* Al4GaSb2As3 in R3m, #160: evGW@r²SCAN theoretical bandgap energy 1.2 eV
* Al4CuPdSc2 in Amm2, #38, cell parameters taken from Y2PdCuAl4: HSE06 theoretical bandgap energy 0.0 eV
* KLiCdS2 in I-4m2, on the lattice of KLiZnS2: TASK theoretical bandgap energy 4.0 eV
* Mo2VB2 in P4/mbm, #127: HISS+SOC theoretical bandgap energy 0.0 eV
* V2Zn3O8 in Cmce, #64: r²SCAN+rVV10 theoretical bandgap energy 3.0 eV; vs experiment: band gap = 2.96 eV (powder, UV-vis absorption edge with integrating sphere)
* Pb4GeSn3 in Cmm2, #35, uniaxial strain ∥ [001]: +3.6%, transverse dimensions constant: HSE06 theoretical bandgap energy 0.0 eV
* Zn2HgCdS4 in I-42m, #121: HSE06 theoretical bandgap energy 2.0 eV
* HfTa2N in P4/nmm, at 2 GPa: r²SCAN theoretical bandgap energy 0.0 eV